DFT-LDA run on barium magnesium zinc oxide (Ba6MgZnO8) in R32, no. 155 finished: calculated Eg = 1.95 eV
DFT-LDA run on TiGe2O6 in P-31m, no. 162 finished: V/N = 9.5 Å³ per atom
DFT (PBEsol) run on Ti-Ta-Al compound Ti2TaAl5 in I4/mmm, no. 139 finished: V/N = 15.7 Å³ per atom
DFT-LDA run on MgZn3Se3Te in Pmm2, no. 25 finished: E_form = -0.71 eV/atom
DFT (PBEsol) run on palladium platinum telluride (PdPtTe2) in Pmmm, no. 47 finished: B0 = 81 GPa
DFT-LDA run on Ga2NAs in P-4m2, no. 115, +3% shear strain between [110] and [001] finished: calculated Eg = 0.00 eV
GFN1-xTB (tight binding) run on RuO2 in P42/mnm, -1.5% biaxial strain in the (001) plane finished: lowest zone-center optical phonon frequency (negative if imaginary) = 154.3 cm⁻¹
PET-OMat-S (machine-learned potential) run on Ta8Co2SiGe in P422, no. 89 finished: arithmetic mean of the Voigt and Reuss shear moduli = 84.75 GPa, modulus of elasticity (Hill average) = 223.2 GPa, ω_max(Γ) of the simulation cell = 413.4 cm⁻¹, excess enthalpy over a mechanical mixture of I422 Ta4CoSi and I422 Ta4CoGe = -1.877 meV atom⁻¹, Poisson's ratio (Voigt–Reuss–Hill average) = 0.317, polycrystalline P-wave velocity = 4.698 km s⁻¹
DFT (PBEsol) run on indium gallium aluminum antimonide (In2GaAl2Sb5) in R3m, no. 160 finished: lowest zone-center optical phonon frequency (negative if imaginary) = 27.04 cm⁻¹, isotropic average of the lattice thermal conductivity tensor at room temperature = 10.75 W/mK, phonon thermal conductivity κph in the plane normal to c at room temperature = 12.29 W/mK, average lattice thermal conductivity of the isotopically pure crystal at room temperature = 10.85 W/mK
HSE06+D3(BJ) run on MoSbBi in I4/mmm, at 1 GPa finished: N(E) within ~0.2 eV of EF = 0.424 states/eV per atom
MACE-MPA-0 (machine-learned potential) run on tungsten molybdenum carbide (WMoC2) in Pmm2, no. 25 (remark: without LO-TO splitting) finished: highest phonon wavenumber at q = 0 (without LO–TO splitting) = 607 cm⁻¹
DFT (PBEsol) run on Nb-V-W-Al compound Nb2VWAl2 in C2/m, no. 12 finished: calculated Eg = 0.00 eV
HSE06 hybrid DFT run on kesterite Cu2ZnGeS4 in I-4, +1.5% biaxial strain in the (110) plane finished: V/N = 19.3 Å³ per atom
r2SCAN meta-GGA run on rhombohedral LaFeO3 in R-3c finished: V/N = 12.2 Å³ per atom; vs measured: LaFeO3 (Pnma): volume 12.10 Å³/atom (50 K, diffraction)
DFT (PBEsol) run on rhodium nickel phosphide (RhNiP) in F-43m, no. 216 finished: V/N = 12.7 Å³ per atom
HISS run on Zn-Sn-Bi compound ZnSnBi2 in I-42d, no. 122 finished: B0 = 43 GPa